Computed values

Formula  Symmetry  Case  Functional  Remark  Result  measured
cubic MgNi2Sb  Fm-3m  point defect Pd_{Ni}, 1 in 16  HSE  -  mean density of states in a window of roughly ±0.4 eV centred on EF 0.306 states/eV per atom  -
triclinic Ba4Sn2Bi5  P-1  neutral point defect V_{Sn}, 33-atom cell  r²SCAN  -  mean density of states in a window of roughly ±0.4 eV centred on EF 0.432 states/eV per atom  -
tetragonal TiIr2In  I4/mmm  -  HSE  -  mean density of states in a window of roughly ±0.4 eV centred on EF 0.222 states/eV per atom  -
rhombohedral Sn5Si2Ge7  R3m  neutral point defect V_{Sn} (site 5 of 5), 42-atom cell  HSE  doubtful: a label or description may not fit the structure that was computed  mean density of states in a window of roughly ±0.4 eV centred on EF 0.164 states/eV per atom  -
tetragonal Ti6Ga2N  P4/mmm  neutral point defect Ga_{Ti} (14-fold site), 36-atom cell  r2SCAN-L  -  mean density of states in a window of roughly ±0.4 eV centred on EF 1.030 states/eV per atom  -
rhombohedral RhSb3S8  R-3m  -  DFT-LDA  -  mean density of states in a window of roughly ±0.4 eV centred on EF 0.423 states/eV per atom  -
TiPo  P63/mmc  (11-20) surface, 3.7 Å film  TM  -  mean density of states in a window of roughly ±0.4 eV centred on EF 2.062 states/eV per atom  -
orthorhombic PtCuAl6  Pmmm  point defect Cd_{Al} (site 1 of 3), 1 in 24  TM  doubtful: the cell isn't fully relaxed  mean density of states in a window of roughly ±0.4 eV centred on EF 0.373 states/eV per atom  -
orthorhombic Hf2TiNi4Si4  Immm  point defect Ag_{Ni}, 1 in 12  TM  -  mean density of states in a window of roughly ±0.4 eV centred on EF 0.435 states/eV per atom  -
rhombohedral BaPbTa15O32  R3  -  DFT-LDA  -  mean density of states in a window of roughly ±0.4 eV centred on EF 0.163 states/eV per atom  -
Fe2Co5Ni5  C2/m  -  HSE  doubtful: the cells may be in different spin or electronic states, so their differences needn't come from the stated change  mean density of states in a window of roughly ±0.4 eV centred on EF 0.283 states/eV per atom; spin polarization ratio near the Fermi energy -27.17 %  -
L12 Fe3Ge  -  -  DFT-LDA  -  mean density of states in a window of roughly ±0.4 eV centred on EF 1.114 states/eV per atom; spin polarization ratio near the Fermi energy -50.62 %; highest spin moment of any atom 2.007 μ_B  ordered moment 2.2 μB (for Fe, magnetization and Mossbauer spectroscopy)
corundum-type V2O3  -  point defect In_{V}, 1 in 16  GGA-PBEsol  doubtful  mean density of states in a window of roughly ±0.4 eV centred on EF 0.653 states/eV per atom; spin polarization ratio near the Fermi energy 23.18 %; cell spin magnetic moment 9.488 μ_B; highest spin moment of any atom 1.204 μ_B  -
trigonal Al4N2PAs  P3m1  -  OFR2  -  mean density of states in a window of roughly ±0.4 eV centred on EF 0.044 states/eV per atom  -
monoclinic Fe7Pt3Ni2  P2/m  neutral point defect O_{i}, 24-atom cell  N12  -  mean density of states in a window of roughly ±0.4 eV centred on EF 0.966 states/eV per atom; spin polarization ratio near the Fermi energy -26.03 %; cell spin magnetic moment 41.33 μ_B; highest spin moment of any atom 2.596 μ_B  -
4H hexagonal Ag  -  point defect As_{Ag} (site 2 of 2), 1 in 36  r²SCAN  -  mean density of states in a window of roughly ±0.4 eV centred on EF 0.269 states/eV per atom  -